Ca3Cu2O4Br2 (I4/mmm): calculated and measured properties

Lattice constant c. Calculations give 23.39 Å with r2SCAN+D3(BJ). Measurements give 23.62 Å (powder).

Lattice constant a. Calculations give 3.832 Å with r2SCAN+D3(BJ). Experiment gives 3.865 Å (powder) and 3.865 Å (powder X-ray diffraction).